formula & symmetry & system & observed & method & remark & average volume per atom [Å³ per atom] \\
\hline
NiPdSi$_{2}$ & P2$_{1}$/m, no. 11 & at 6 GPa & - & hybrid DFT (HSE06) & - & 12.8 \\
InAcOS$_{2}$ & P4/nmm, no. 129 & - & - & hybrid DFT (HSE06) & - & 22.3 \\
W$_{4}$TiTa & C2/m, no. 12 & ε_[010] = -0.8%, uniaxial & - & PET-MAD-S 1.6 (machine-learned potential) & - & 16.3 \\
Al$_{4}$CuAg$_{2}$Ir & P3m1, no. 156 & +1% isotropic strain within the (0001) plane & - & DFT (r2SCAN) & - & 15.9 \\
CdSe & I-43m & - & CdSe (P63mc): volume 28.05 Å³/atom (diffraction) & DFT (r2SCAN) & - & 36.9 \\
AlGa$_{6}$Zn & P4/mmm, no. 123 & at 10 GPa & - & PET-OMat-S (machine-learned potential) & - & 15.7 \\
LiHg2TlTe4 & I-42m & - & - & DFT (LDA) & - & 32.5 \\
SnMg$_{2}$SiN$_{4}$ & I$\bar{4}$2m, no. 121 & ε_[001] = +1%, uniaxial & - & hybrid DFT (HSE06) & - & 12.0 \\
SrWO4 & I41/amd & - & - & hybrid DFT (HSE06) & - & 17.1 \\
LuPt$_{5}$As & No. 123 & - & - & PET-OMat-S (machine-learned potential) & - & 17.0 \\
Al2W2O7 & C2/m & at 2.5 GPa & - & DFT-PBEsol & - & 10.7 \\
Al$_{2}$Ga$_{3}$InN$_{6}$ & C222, no. 21 & -3% isotropic strain within the (001) plane & - & DFT-PBEsol & - & 11.3 \\
layered CrLiO$_{2}$ & R$\bar{3}$m, no. 166 & ε_[0001] = +0.8%, uniaxial & unstrained CrLiO2 (R-3m): volume 8.76 Å³/atom (diffraction) & MACE-MPA-0 (machine-learned potential) & not the ground state & 9.3 \\
C11H7AuIN & P-1 & - & volume 13.35 Å³/atom (296 K, diffraction) & r²SCAN+D3(BJ) & - & 12.7 \\
PtVS$_{2}$Se$_{2}$ & Pm, no. 6 & - & - & rev-vdW-DF2 & - & 19.4 \\
AlCu$_{6}$Zr & P4/mmm, no. 123 & - & - & DFT (r2SCAN) & - & 13.4 \\